First-principles data

Within PET-OMat-S (machine-learned potential), a phosphorus-for-selenium substitution (PSe) (site 2 of 2) in monoclinic CdZn$_4$S$_3$Se$_2$ in Cm (1 in every 6 substituted) is found to have a substitution energy of 1.66 eV.
Within r2SCAN+D3(BJ), the (010) surface plane of monoclinic sodium hydroxide (11.8 Å slab) is found to have a theoretical smallest direct gap of 3.317 eV.
Within PBE+D3(BJ), a sheet of HfNbSe4 in P2/m (2 layers) is found to have a mean distance to the nearest neighbour of 2.618 Å, a height between the outermost atoms of 9.382 Å and a mean spacing of the layers of 6.078 Å.
tetragonal Hf$_3$ZrO$_8$ in P-4m2 was studied in DFT (PBEsol), where its theoretical widest gap near the Fermi level equals 4.333 eV and its theoretical gap between filled and empty levels equals 4.333 eV.
Within DFT (PBEsol), monoclinic In$_2$Ga$_4$As$_5$P in Cm is found to have a volume of 24.0 Å³/atom.
Within DFT (r2SCAN), the (110) surface plane of tetragonal NbRh in P4/mmm (6.0 Å slab) is found to have a surface energy of 2.57 J/m2.
A neutral missing aluminum atom (VAl) in orthorhombic In$_2$AlP$_2$Sb in Imm2 (30-atom host supercell, chemical potentials taken from the elemental phases) was studied in PET-OMat-S (machine-learned potential), where its defect formation energy equals 2.44 eV.
Within DFT (PBE), cubic rubidium auride in Pm-3m is found to have a theoretical band gap of 0.41 eV.
The (010) surface of Al2GeSiO7 in Cm (11.8 Å film) was studied in HSE06@PBE, where its electron affinity equals 3.73 eV.
bcc sodium was studied in DFT (PBEsol), where its volume equals 35.9 Å³/atom. As measured, it has a volume of 37.98 Å³/atom (78 K, diffraction).
Within PBE+D3(BJ), monoclinic MoReS$_4$ in Cm is found to have a volume of 17.0 Å³/atom.
Within DFT (PBE), cubic Sc$_3$InN$_4$ in Pm-3m is found to have a density of 5.313 g/cm³, a mean distance to the nearest neighbour of 2.286 Å, a lattice constant a of 4.572 Å, a mean distance from Sc to its 6 nearest neighbours of 2.286 Å and a mean distance from In to its 6 nearest neighbours of 2.286 Å.
Within HSE06@PBE, the (11-20) surface plane of rhombohedral LaAgF$_4$ in R-3m (4.1 Å slab) is found to have an electron affinity of 2.60 eV.
The (010) surface plane of orthorhombic PdNiSi$_2$ in Pmc2$_1$ (5.8 Å slab) was studied in DFT (PBEsol), where its surface energy equals 2.03 J/m2.
A (0001)-cut slab of Mg$_3$Cd (around 10 Å in thickness) was studied in WC, where its work function equals 3.52 eV.
tetragonal MgGaN in P4/nmm was studied in DFT (PBEsol), where its bulk modulus equals 112 GPa.
A neutral tantalum antisite on the molybdenum site (TaMo) in rhombohedral TaWMoN$_3$ in R3 (simulation box of 24 atoms) was studied in DFT-LDA, where its density of states within about 0.4 eV of the Fermi level equals 0.432 states/eV per atom.
Within RPBE, the (11-20) surface of InGaN2 in P3m1 (8.4 Å film) is found to have an electron affinity of 4.18 eV.
Within HSE06@PBE, the (100) surface of HgZn2Se3 in Imm2 (8.2 Å film) is found to have an electron affinity of 3.97 eV.
A neutral missing silicon atom (VSi) (site 2 of 10) in monoclinic SnGeSi$_{10}$ in Cm (36-atom host supercell, chemical potentials taken from the elemental phases) was studied in WC (remark: doubtful: it includes the strain energy of another functional's geometry), where its defect formation energy equals 1.53 eV.
The (11-20) surface of AgCu in P3m1 (5.5 Å film) was studied in DFT (PBEsol), where its mean distance to the nearest neighbour equals 2.509 Å, its distance between the film's outermost nuclei equals 4.214 Å and its shortest distance between two atoms equals 2.404 Å.
A 2D sheet of monoclinic Mo$_2$Te$_3$S in Cm (number of layers: 1) was studied in rev-vdW-DF2 (remark: doubtful), where its ionization energy equals 4.92 eV.
monoclinic PtPdSi$_2$ in P2$_1$/m (-3% biaxial strain in the (010) plane, indexed on the ordered cell) was studied in DFT (PBEsol), where its lattice constant a equals 5.376 Å, its lattice constant b equals 3.686 Å and its lattice constant c equals 5.799 Å.
The (100) surface plane of tetragonal BaIn$_4$ in I4/mmm (9.9 Å slab) was studied in DFT (r2SCAN) (remark: doubtful: it includes the strain energy of another functional's geometry), where its surface energy equals 0.53 J/m2.